First-principles data

Mg8Ag6Sn (R-3)
functional: MACE-MPA-0 (machine-learned potential)
formation energy per atom: -0.14 eV atom⁻¹

V3Mn2Al2 (10-11) surface (R-3m), 7.0 Å thin film
functional: PBEsol+DMFT
largest screened d-shell local moment in the paramagnetic phase: 2.706 μ_B
maximum instantaneous local moment of a d shell: 3.102 μ_B

Ta5Mo3 (P4/mmm)
functional: r2SCAN meta-GGA
electronic density of states near the Fermi level (within about 0.4 eV): 0.897 states/eV per atom

NiAg4Al5 (Pm), indium replacing aluminum (site 1 of 5), substituted fraction x = 1/20
functional: r2SCAN meta-GGA
energy of substitution: 0.45 eV

Nb5B2As (Fmmm), neutral boron monovacancy, relative to the pure elements, supercell of 32 atoms
functional: r2SCAN meta-GGA
ΔEf: 3.44 eV

WSTe (R3m), two-dimensional (2D) nanosheet, number of layers: 4
functional: r²SCAN+D3(BJ)
directional harmonic mean hole mass ⟨1/mh*⟩⁻¹: 0.473 m0

MgSc2Ni (1 1 0) surface (P4/mmm), 4.5 Å thin film
functional: DFT (PBEsol)
surface formation energy: 1.18 J/m²

RuB2 (Pmmn), Pt substituting for Ru, 1 in 8
functional: DFT (PBEsol)
electronic density of states near the Fermi level (within about 0.4 eV): 0.334 states/eV per atom

Cd3SSe2 (P63mc), neutral cadmium monovacancy (next to 4 Se), relative to the pure elements, supercell of 48 atoms
functional: r2SCAN meta-GGA
remark: doubtful
ΔEf: 3.83 eV

ordered Hf1.5Zr0.5CN (C2/m)
functional: r2SCAN meta-GGA
electronic density of states near the Fermi level (within about 0.2 eV): 0.224 states/eV per atom

InSb2Te2Se2 (P2/m)
functional: rev-vdW-DF2
electronic density of states near the Fermi level (within about 0.4 eV): 0.356 states/eV per atom
enthalpy of mixing ΔH_mix from the R-3m end members InSb2Te4 and InSb2Se4: 14.46 meV atom⁻¹

Hf3Zn3N (Fd-3m), silver replacing zinc (6-fold site), substituted fraction x = 1/12
functional: HISS
electronic density of states near the Fermi level (within about 0.4 eV): 0.465 states/eV per atom

Sr2InSbO6 (P21/c)
functional: HSE06 hybrid DFT
computed widest band gap in the vicinity of the Fermi level: 3.560 eV
computed energy of the lowest unoccupied state relative to the highest occupied state: 3.560 eV
experimental value: band gap 4.2 eV (powder, diffuse reflectance)

AuPd2InSn2 (P-3m1)
functional: optB88-vdW
computed band gap Eg: 0.00 eV

WMoS3Se (Pmc21), sheet, 2 layers
functional: rVV10
remark: doubtful
IP: 5.79 eV

Nb5In (P4/mmm)
functional: PET-OMAD-S (machine-learned potential)
remark: without LO-TO splitting
ω_max(Γ): 208 cm^-1